DFT results

Within r2SCAN+D3(BJ), Ni5AlSe2 in I4/mmm (+2.25% (001) biaxial strain) is found to have a lattice constant a of 3.617 Å, a lattice constant c of 17.68 Å, a density of 6.868 g/cm³, a mean distance to the nearest neighbour of 2.349 Å, a shortest distance from Al to its first shell of neighbours of 2.482 Å and a longest distance from Al to its first shell of neighbours of 2.558 Å.
Within DFT-HSE06, Ag2CuSn2 in I4/mmm is found to have a density of states within about 0.2 eV of the Fermi level of 0.303 states/eV per atom.
C6Cl2N2S4 in P21/c was studied in rVV10, where its volume equals 16.5 Å³/atom. When it is measured, the volume is 16.90 Å³/atom (293 K, diffraction).
Within DFT-PBEsol, LaCo2 in Fd-3m (without spin polarization) is found to have a lattice constant a of 7.129 Å, a density of 9.415 g/cm³ and a mean distance to the nearest neighbour of 2.666 Å. Experiment gives LaCo2 (Fd-3m) a = 7.449 Å.
Within DFT-HSE06, FrKMnF5 in Pmmm is found to have a longest distance from Fr to its first shell of neighbours of 3.352 Å.
SrIn2SnO6 in R-3 ((0001) biaxial strain, ε∥ = +1%, ε⊥ = 0) was studied in DFT-PBEsol, where its energy relative to the unstrained cell equals 2.612 meV/atom and its mean in-plane stress, positive in tension equals 2.975 GPa.
NbMo3S2Se6 in P3m1 was studied in r2SCAN+D3(BJ), where its density of states within about 0.4 eV of the Fermi level equals 0.207 states/eV per atom.
WAg12 in Im-3 was studied in DFT (LDA) (remark: doubtful: it includes the strain energy of another functional's geometry), where its formation energy equals 0.34 eV/atom.
Within DFT-HSE06, Hf3Nb3Ir2 in Pmm2 is found to have a volume of 18.0 Å³/atom.
Zn2V2O7 in C2/c was studied in PBE+U, where its largest spin moment on one atom equals 0.000 μB.
Within EV93, Ti3Co3RuAl in C2221 is found to have a computed band gap of 0.00 eV.
ordered Hf0.5Zr0.5Co2 in P-3m1 was studied in DFT-r2SCAN, where its formation energy equals -0.25 eV/atom.
Within optB88-vdW, ordered Pd4Te0.5S0.5 in P-4 (applied [110]–[001] shear of +4.5%) is found to have a density of states within about 0.2 eV of the Fermi level of 0.489 states/eV per atom.
Sc2Pt2Al in Immm was studied in DFT (LDA), where its formation energy equals -1.15 eV/atom.
Within r2SCAN+rVV10, AgNCO in Cmcm is found to have a formation energy of 0.35 eV/atom.
Pt2MnGa in Fm-3m was studied in WC, where its magnetic moment equals 1.01 μB/atom.
Within GW (G₀W₀@r2SCAN), RbSr2BiO5 in Immm is found to have a computed smallest direct gap of 3.355 eV.
BeCd2Se2Te in P3m1 was studied in DFT-HSE06, where its formation energy equals -0.66 eV/atom.
Within SCAN+rVV10, C10H24Cu2N4O8 in P-1 (remark: not the ground state) is found to have a largest spin moment on one atom of 0.633 μB.
SnAs4Se7 in P-3m1 was studied in BEEF-vdW, where its formation energy equals -0.13 eV/atom.
ScAuGa in C2/m was studied in PET-OMAD-S (machine-learned potential) (remark: without LO-TO splitting), where its highest zone-center phonon equals 240 cm-1.
ordered Hg0.5Zn0.5Se in Pmc21 was studied in DFT-HSE06, where its computed smallest direct gap equals 0.934 eV and its hole mass (harmonic mean over directions) equals 0.209 m_e.
YCrGa5 in P4/mmm (without spin polarization) was studied in DFT (LDA) (remark: doubtful: it includes the strain energy of another functional's geometry), where its energy relative to the ferromagnetic start equals 153.7 meV per Cr atom.
Mo4IrRhCu2 in P4/mmm (-4.5% (001) biaxial strain) was studied in GAM, where its density of states within about 0.2 eV of the Fermi level equals 1.025 states/eV per atom, its energy relative to the unstrained cell equals 78.96 meV/atom and its mean in-plane stress, positive in tension equals -21.68 GPa.